crystal, space group, experimental value, functional, result
orthorhombic LaMnSi2, Cmcm, "a = 4.191, b = 17.68, c = 4.073 Å (powder X-ray diffraction, on the paper's own axes)", GGA-PBEsol, cell parameter a 4.108 Å; unit cell dimension b 17.51 Å; c lattice constant 3.992 Å; calculated density 5.781 g cm⁻³; ⟨dNN⟩ 2.538 Å; shortest La–neighbor distance in the first coordination shell 3.093 Å
cubic O3W, Pm-3m, O3W (P21/c): volume = 13.22 Å³/atom (diffraction), PET-OMAD-S (machine-learned potential), average volume per atom 13.8 Å³ per atom